DFT results

crystal, space group, case, theory, remark, result, observed
MgS4Y2, "P-6m2, No. 187", -, GGA-PBE, -, density 2.768 g/cm³; mean distance to the nearest neighbour 2.526 Å; lattice constant a 4.595 Å; lattice constant c 10.84 Å; mean distance from the S site to its first shell of neighbours 2.663 Å, "MgS4Y2 (α, Yb3S4 type, Pnma): density = 3.64 g/cm³ (low-temperature modification, X-ray)"
Ge2Sc2Te5, R3m, -, rev-vdW-DF2, -, density 5.591 g/cm³; mean distance to the nearest neighbour 2.842 Å; lattice constant a 4.086 Å; lattice constant c 53.81 Å; mean distance from the Sc site to its 6 nearest neighbours 2.928 Å, -
C3Ge2Si5, "Imm2, No. 44", under biaxial strain of +3% in the (001) plane, r²SCAN, doubtful, energy relative to the unstrained cell 16.48 meV/atom, -
CsSrBr3, Pnma, +2% biaxial strain in the (001) plane, GGA-PBE, -, "energy relative to the unstrained cell 2.119 meV/atom; mean in-plane stress, positive in tension 0.432 GPa", -
wurtzite InN, "P63mc, No. 186", under biaxial strain of +1.5% in the (0001) plane, GGA-PBEsol, -, volume 15.8 Å³/atom, unstrained InN (P63mc): volume = 15.39 Å³/atom (diffraction)
BaO3Zr, "I4/mcm, No. 140", -1.5% axial strain in the [001] direction, r²SCAN, -, electron effective mass 0.51 m_e, -
GeSnO4, Cmmm, -, LDA, -, formation energy -1.88 eV/atom, -
AlBP2, "R3m, No. 160", -, GGA-PBEsol, -, lowest optical phonon at the zone centre (negative if imaginary) 128.9 cm⁻¹, -
In2GaAlS6, P-6m2, -, GGA-PBEsol, -, electron effective mass 0.09 m_e, -
C6GeSi5, "P3m1, No. 156", under biaxial strain of -4.5% in the (0001) plane, GFN1-xTB (tight binding), -, volume 10.6 Å³/atom, -
Ba2O8Ti3Y, "P4/mmm, No. 123", shear strain of +4.5% between the [001] and [100] directions, GGA-PBE, -, density of states within about 0.4 eV of the Fermi level 0.321 states/eV per atom; energy relative to the unstrained cell 6.288 meV/atom; shear stress 3.417 GPa, -
CGe5Si4Zr2, "P3m1, No. 156", -, GGA-PBE, -, calculated band gap 0.00 eV, -
SnSrTiZrO6, F-43m, -, GGA-PBEsol, -, calculated band gap 2.25 eV, -
GaInPSb, "Pmm2, No. 25", keeping the InGaAsSb lattice, GGA-PBE, -, bulk modulus 37 GPa, -
fluorite-type CoSi2, Fm-3m, "-3% biaxial strain in the (001) plane, other dimensions held", rSCAN, -, density of states within about 0.2 eV of the Fermi level 0.303 states/eV per atom; mean Fermi velocity 8.206 10⁵ m/s, -
Fe2K2Nb4O13, "C2/m, No. 12", -, PBE+U, -, formation energy -2.69 eV/atom, -
Al2Cu2Ni, "R3m, No. 160", -, SevenNet-l3i5 (machine-learned potential), -, formation energy -0.17 eV/atom, -
zinc blende GeSi, -, -, PBE+rVV10L, without LO-TO splitting, highest zone-center phonon 402 cm-1, "Si0.5Ge0.5 (diamond-type random alloy, Fd-3m): highest zone-centre phonon = 490 cm⁻¹ (film, 300 K, Raman scattering)"
CdMgO8V4, "F-43m, No. 216", -, SevenNet-l3i5 (machine-learned potential), -, shear modulus (Hill average) 14.70 GPa; Young's modulus (Hill average) 42.66 GPa; elastic constant C11 146.5 GPa; elastic constant C12 145.5 GPa; elastic constant C44 46.69 GPa, -
wurtzite SeZn, "P63mc, No. 186", -, GGA-PBE, -, calculated smallest direct gap 1.392 eV, band gap = 2.8 eV (wurtzite)
InPtSn, "P4/mmm, No. 123", -, PET-OMat-S (machine-learned potential), -, bulk modulus 88 GPa, -
Hg2Zn6S7Se, P3m1, -1% biaxial strain in the (11-20) plane, HSE06@PBE, -, calculated band gap 1.72 eV, -
As3Ga7N4, "R3m, No. 160", -, LDA, -, volume 15.6 Å³/atom, -
Ge4S3Se5, "C2, No. 5", under biaxial strain of +1% in the (001) plane, GGA-PBE, -, lattice constant a 11.36 Å; lattice constant b 6.001 Å; lattice constant c 11.09 Å; density 3.784 g/cm³; mean distance to the nearest neighbour 2.321 Å; shortest distance from Ge to its first shell of neighbours 2.264 Å, -